Calculated properties

Compound  Space group  Case  Functional  Calculated bandgap [eV]  observed
TaAl  I41/amd  -  SCAN+rVV10  0.00  TaAl (phase not stated): band gap = 0 eV (metallic, no gap)
Ru2PdNiGe4  Pm  -  HSE12  0.00  -
Ti2As  I4/mmm  (001) surface, 14.1 Å film  r2SCAN  0.00  -
Ru2Si(001)  C2/m  16.2 Å slab  HSE06  0.00  -
TaIr2Ga  -  (100) thin film, ~8 Å slab cut parallel to {110} of the tetragonal parent structure, with In occupying the outermost Ga sites  r2SCAN  0.00  -
NiPtAl4  P4/mmm  -  PBEsol  0.00  -
V5Al2(100)  C2/m  13.7 Å slab  r2SCAN  0.00  -
Fe3Al4(100)  I4/mmm  5.9 Å slab  PBEsol+DMFT  0.00  -
Pd6AuZn2  -  (010) thin film, ~11 Å slab cut parallel to {001} of the tetragonal parent structure, with Pt occupying the outermost Pd sites  HISS  0.00  -
Pt2Ni3  I4/mmm  (110) surface, 3.8 Å film  HSE06  0.00  -
TiVO4(110)  C2221  4.6 Å slab  WC  0.34  -
BaPt2InSn(010)  P21/m  9.3 Å slab  HSE06  0.00  -
MgPdAu6(110)  Fmmm  7.0 Å slab  HSE06  0.00  -
FeSn  Cmmm  -  optB86b-vdW  0.00  FeSn (P6/mmm): band gap = 0 eV (metallic, no gap)
Au7Cu2  P-62m  (10-10) surface, 13.3 Å film  HSE06  0.00  -
Ca2AgAuAs2  P-6m2  -  HSE12s  0.00  -